DFT results

formula; space group; functional; remark; volume [Å³/atom]; measured
Hf-Ni-Zn compound HfNi₆Zn; P-6m2, hexagonal; DFT (PBEsol); -; 11.8; -
Zr₃CP; Cmcm, orthorhombic; DFT (PBEsol); -; 16.1; -
MgSc₂SnO₆ (magnesium scandium tin oxide); P-3m1, trigonal; MACE-MPA-0 (machine-learned potential); doubtful: it relaxed to a cell whose proportions differ from the given one's by over 8%; 13.4; -
ordered Ba₂Sn₀.₂₅Ge₀.₇₅P₂; P1, triclinic; PET-MAD-S 1.6 (machine-learned potential); -; 30.4; -
FeRuP₂ (iron ruthenium phosphide); C2, monoclinic; DFT (PBEsol); -; 12.4; -
W-Ru-Ni compound WRuNi₂; P4/mmm, tetragonal; HSEsol; -; 12.1; -
V-Mo-Sn compound V₄MoSn; Amm2, orthorhombic; DFT (PBEsol); -; 14.5; -
monoclinic arsenic(III) telluride; -; rev-vdW-DF2; -; 28.7; volume 28.47 Å³/atom (diffraction)
K₂PtAs₂ (potassium platinum arsenide); Cmcm, orthorhombic; DFT (r2SCAN); -; 28.2; -
PbSnBeSe3; P21/m; DFT (PBEsol); -; 25.9; -
Co-Ag-Cu compound Co₂AgCu; R3m, rhombohedral; PET-OMat-S (machine-learned potential); -; 12.9; -
ordered K₂Na₀.₂₅Li₀.₇₅P; Imm2, orthorhombic; PET-OMat-S+D3(BJ) (machine-learned potential); -; 26.9; -
cubic perovskite SrFeO3; Pm-3m; PET-OMat-S (machine-learned potential); -; 11.9; -
Hf₂ZrSnO₈ (hafnium zirconium tin oxide); P-42m, tetragonal; DFT (r2SCAN); -; 11.0; -
CoSb2-type iridium pernitride; -; SevenNet-l3i5 (machine-learned potential); -; 9.4; -
V-Pd-Au-Ni compound V₄Pd₃AuNi₁₆; P-43m, cubic; PET-OMat-S (machine-learned potential); -; 12.0; -
Mg-In-Al compound MgInAl; P4/nmm, tetragonal; DFT (r2SCAN); -; 20.9; -
wurtzite Si₀.₅Ge₀.₅; P6₃mc, hexagonal; vdW-DF3-opt1; -; 21.2; -
GaNbO₄ (gallium niobate); Pnc2, orthorhombic; SevenNet-l3i5 (machine-learned potential); -; 11.1; GaNbO4 (C2): volume 12.59 Å³/atom (diffraction)
Sc₄CNO₂; I4/mmm, tetragonal; SevenNet-0 (machine-learned potential); -; 11.7; -
Ba₄PBiO; I4mm, tetragonal; DFT (r2SCAN); -; 35.2; -
Li-Pt-Pd compound LiPtPd₂; Cmmm, orthorhombic; r2SCAN+SOC; -; 14.2; -
RhCo2Ni; P4mm; DFT (r2SCAN); -; 11.6; -
La₆PS₅; C2/m, monoclinic; PET-OMat-S (machine-learned potential); -; 25.8; -
Sr4ZnHg3O8; R-3m; DFT (r2SCAN); -; 20.1; -
La4Pd4ZnSn3; Pm; DFT (PBEsol); -; 22.9; -
Ni-Ag-Cu-Al compound NiAgCu₂Al₆; P3m1, trigonal; DFT (r2SCAN); -; 15.0; -
ordered MgCo₂As₁.₅P₀.₅; Amm2, orthorhombic; DFT (PBEsol); -; 14.2; -
Sr4Ni4Sn7Si; Cm; DFT (PBEsol); -; 23.0; -
Ba₂LaTaO₆ (barium lanthanum tantalum oxide); C2/m, monoclinic; MS0; -; 16.1; -
Ti-Ta-Nb-Ru compound Ti₃TaNb₂Ru₆; P-3m1, trigonal; DFT (PBEsol); -; 14.8; -
KLaSn2O6; P4/mmm; DFT (r2SCAN); -; 13.4; -